{"formula": "Ga2AlP2As", "sg": "P3m1", "case": "+2% uniaxial strain along [1-100]", "xc": "PBE", "volume [Å³ per atom]": 22.3}
{"formula": "La2PdSi6", "sg": "Amm2", "xc": "PBE", "volume [Å³ per atom]": 20.7}
{"formula": "GeSi6C", "sg": "Pm", "case": "+0.8% uniaxial strain along [010]", "xc": "GFN1-xTB (tight binding)", "volume [Å³ per atom]": 19.3}
{"formula": "Ti6BSi2", "sg": "P-62m", "xc": "PBE", "volume [Å³ per atom]": 14.7, "measured": "volume = 14.86 Å³/atom (diffraction)"}
{"formula": "InAl5PAs5", "sg": "Cm", "xc": "r²SCAN+D4", "volume [Å³ per atom]": 23.0}
{"formula": "Ca2RuNbO6", "sg": "I4/m", "xc": "PBE", "volume [Å³ per atom]": 12.1}
{"formula": "Hf2PdH2", "sg": "I4/mmm", "case": "+1.5% biaxial strain in the (001) plane", "xc": "SevenNet-l3i5 (machine-learned potential)", "volume [Å³ per atom]": 12.7}
{"formula": "scandium tantalate", "sg": "Cmc21", "xc": "SevenNet-l3i5 (machine-learned potential)", "volume [Å³ per atom]": 13.1}
{"formula": "AsSbSTe2", "sg": "Cm", "xc": "PET-OMAD-S (machine-learned potential)", "volume [Å³ per atom]": 27.0}
{"formula": "FeCoPd", "sg": "Imm2", "xc": "EAM (force field)", "volume [Å³ per atom]": 12.7}
{"formula": "WGeSi", "sg": "I4mm", "case": "-1% biaxial strain in the (001) plane", "xc": "PBE", "volume [Å³ per atom]": 14.3}
{"formula": "TiTa6", "sg": "R-3", "case": "+1.5% biaxial strain in the (0001) plane", "xc": "EAM (force field)", "volume [Å³ per atom]": 18.3}